{"formula": "HfTiB2", "sg": "Pmc21", "xc": "PET-MAD-S 1.6 (machine-learned potential)", "average volume per atom [Å3/atom]": 11.8}
{"formula": "Ag3Sb", "sg": "Pmm2", "case": "-1% biaxial strain in the (100) plane", "xc": "PBE", "average DOS within approximately ±0.2 eV of the Fermi level [states/eV per atom]": 0.297, "average Fermi velocity [10⁵ m/s]": 8.897, "E_strained − E_unstrained [meV/atom]": 1.340, "average in-plane normal stress (+ tensile, − compressive) [GPa]": -0.917}
{"formula": "magnesium germanium nitride", "sg": "R3m", "case": "+0.75% biaxial strain in the (0001) plane", "experiment": "MgGeN2 (Pna21): band gap 4.28 eV (film, optical transmittance)", "xc": "PBE", "theoretical band gap [eV]": 0.20}
{"formula": "AlB2N2P", "sg": "P-6m2", "xc": "PBE+D3(BJ)", "a [Å]": 2.990, "mass per unit volume [g/cm3]": 2.303, "average nearest-neighbour interatomic distance [Å]": 1.727, "min. N–1NN distance [Å]": 1.726, "longest N–X distance (X = first-shell neighbor) [Å]": 1.727}
{"formula": "YTaO4", "sg": "Pmma", "xc": "PET-OMAD-S (machine-learned potential)", "total-energy difference E − E(ordered Pmn21) [meV/atom]": 165.2}
{"formula": "ScMo2Cr", "sg": "P2/m", "case": "-1% biaxial strain in the (100) plane", "xc": "PBE", "average DOS within approximately ±0.2 eV of the Fermi level [states/eV per atom]": 1.062, "average Fermi velocity [10⁵ m/s]": 3.510, "E_strained − E_unstrained [meV/atom]": 2.359, "average in-plane normal stress (+ tensile, − compressive) [GPa]": -2.454}
{"formula": "InGa3B2N6", "sg": "P3m1", "xc": "HSE06@PBE", "theoretical band gap [eV]": 2.05}
{"formula": "AgAlB4C4", "sg": "P2/m", "case": "+1% uniaxial strain along [001], other dimensions held", "xc": "PBE", "E_strained − E_unstrained [meV/atom]": 0.163, "uniaxial stress (tension positive) [GPa]": 1.484}
{"formula": "MgZnSnGeO6", "sg": "R3", "case": "at 4 GPa", "xc": "PBEsol", "electron effective mass [m0]": 0.26}
{"formula": "Al3Te4", "sg": "Fd-3m", "xc": "r2SCAN", "softest optical mode frequency at q = 0 (negative if unstable) [cm⁻¹]": 58.67}
{"formula": "lithium bromide", "sg": "F-43m", "experiment": "LiBr (Fm-3m): band gap 7.6 eV", "xc": "vdW-DF2", "theoretical band gap [eV]": 4.85}
{"formula": "Mg2CdZnO4", "sg": "P3m1", "case": "at 3 GPa", "xc": "LDA", "remark": "without LO-TO splitting", "maximum zone-center phonon frequency (no LO-TO splitting) [cm⁻¹]": 661}
{"formula": "Bi3Pb", "sg": "Cm", "xc": "PBE", "average volume per atom [Å3/atom]": 35.7}
{"formula": "Ge11Sn", "sg": "Cm", "xc": "r2SCAN", "average volume per atom [Å3/atom]": 23.8}
{"formula": "K2Br3", "sg": "R-3c", "xc": "PBEsol", "average DOS within approximately ±0.2 eV of the Fermi level [states/eV per atom]": 1.058}
{"formula": "ZrWNi", "sg": "Imma", "case": "spins alternating (001) planes", "xc": "PBE", "theoretical band gap [eV]": 0.00}
{"formula": "Na6S5O", "sg": "P31m", "case": "-1% biaxial strain in the (0001) plane", "xc": "BLYP", "theoretical smallest valence-to-conduction band gap at the same k-point [eV]": 0.774}
{"formula": "MgHg2Te3", "sg": "I-4m2", "case": "-0.8% uniaxial strain along [110]", "xc": "PET-OMAD-S (machine-learned potential)", "average volume per atom [Å3/atom]": 34.2}
{"formula": "trinickel silicide", "sg": "Pm-3m", "xc": "MS2", "average volume per atom [Å3/atom]": 10.3}
{"formula": "VTaO4", "sg": "Cmmm", "case": "+2.4% uniaxial strain along [001]", "xc": "PBE", "longest V–X distance (X = first-shell neighbor) [Å]": 2.046, "⟨ε⊥⟩ [%]": -0.858}
{"formula": "TiGeC2", "sg": "P3m1", "xc": "SevenNet-l3i5 (machine-learned potential)", "softest optical mode frequency at q = 0 (negative if unstable) [cm⁻¹]": 125.1}
{"formula": "CoGa3", "sg": "P42/mnm", "experiment": "formation enthalpy -118 kJ/mol, or -0.305 eV per atom (give or take 0.023, by high-temperature direct synthesis calorimetry)", "xc": "LDA", "remark": "doubtful: it includes the strain energy of another functional's geometry", "formation energy from the elements [eV/atom]": -0.32}
{"formula": "Zn6SSe5", "sg": "P3m1", "xc": "PET-OMat-S (machine-learned potential)", "remark": "without LO-TO splitting", "maximum zone-center phonon frequency (no LO-TO splitting) [cm⁻¹]": 302}
{"formula": "delafossite ScCuO2", "sg": "R-3m", "experiment": "optical gap 3.88 eV (3-layer polytype, powder, UV-vis absorption spectra)", "xc": "PBE0", "theoretical band gap [eV]": 4.39}
{"formula": "BiSb3Se3Te3", "sg": "R3m", "case": "+0.8% biaxial strain in the (001) plane", "xc": "PBE+D3(BJ)", "strain along the (001) plane normal [%]": -0.915}
{"formula": "AlNbO4", "sg": "P2/c", "xc": "PBEsol", "average volume per atom [Å3/atom]": 10.0}
{"formula": "In3GaSe3S", "sg": "P3m1", "case": "+1.6% biaxial strain in the (0001) plane", "xc": "HSE06@PBE", "theoretical smallest valence-to-conduction band gap at the same k-point [eV]": 0.690}
{"formula": "fluorite-type tin dioxide", "sg": "Fm-3m", "experiment": "SnO2 (P42/mnm): volume 11.91 Å³/atom (diffraction)", "xc": "LDA", "average volume per atom [Å3/atom]": 11.0}
{"formula": "ZrSeTe", "sg": "R3m", "xc": "LDA", "theoretical band gap [eV]": 0.00}
{"formula": "ZrTi3O8", "sg": "C222", "case": "+1.2% biaxial strain in the (100) plane", "xc": "GFN1-xTB (tight binding)", "remark": "doubtful", "directionally averaged hole effective mass (harmonic mean) [m0]": 3.565}
{"formula": "TlI-type AgCl", "sg": "Cmcm", "xc": "r2SCAN", "ΔE relative to the B1 phase [meV/atom]": 29.86}
{"formula": "Ta2TiC3", "sg": "C2/m", "case": "-4.5% uniaxial strain along [100], other dimensions held", "xc": "PBE", "average DOS within approximately ±0.4 eV of the Fermi level [states/eV per atom]": 0.290, "E_strained − E_unstrained [meV/atom]": 50.23, "uniaxial stress (tension positive) [GPa]": -35.89}